First-principles data

Bi2WO6 (bismuth tungsten oxide) in Aea2, -0.75% [010] uniaxial strain; DFT (r2SCAN) (remark: without LO-TO splitting); ω_max(Γ) 989 1/cm [measured: unstrained Bi2WO6 (orthorhombic Aurivillius, Pca21): highest zone-centre phonon 816 cm⁻¹ (powder, 300 K, Raman)]
Mn-Cu-Al compound MnCu2Al3 in Cmmm; hybrid DFT (HSE06) (remark: doubtful: it relaxed to a cell whose proportions differ from the given one's by over 8%); net magnetization 0.00 μ_B/atom
V-Al compound VAl in Cm; PBEsol+DMFT; maximum long-time d-shell magnetic moment in the paramagnetic phase 0.370 μB; largest instantaneous d-shell magnetic moment 1.963 μB; quasiparticle mass enhancement factor m*/mb 1.345
CdGeN2 in I-42d; ωB97X; computed energy gap 6.84 eV
Sr-Pd-Au compound SrPdAu4 in P-6m2; hybrid DFT (HSE06); cell volume per atom 20.9 Å3/atom
Al3AsSb2 in P3m1, (0001) in-plane biaxial strain of -2.4%; DFT (PBEsol); lowest q = 0 optical phonon frequency ν_opt (minus sign if imaginary) 42.92 1/cm; mean κ_lat (T = 300 K) 24.75 W/m-K; lattice thermal conductivity perpendicular to the c axis at 300 K 25.71 W/m-K; orientation-averaged phonon thermal conductivity at 300 K for isotopically pure material 25.09 W/m-K
Cd3Mg2Te5 (cadmium magnesium telluride) in I-4m2; hybrid DFT (HSE06); computed minimum vertical band gap 2.145 eV [measured: Cd0.6Mg0.4Te (alloy, F-43m): band gap 2.35 eV (film, 5 K)]
zinc-blende SZn in F-43m, -1% [001] uniaxial strain; PBEsol+U+D3(BJ)-ATM; cell volume per atom 19.0 Å3/atom [measured: unstrained SZn (F-43m): volume 20.51 Å³/atom (diffraction)]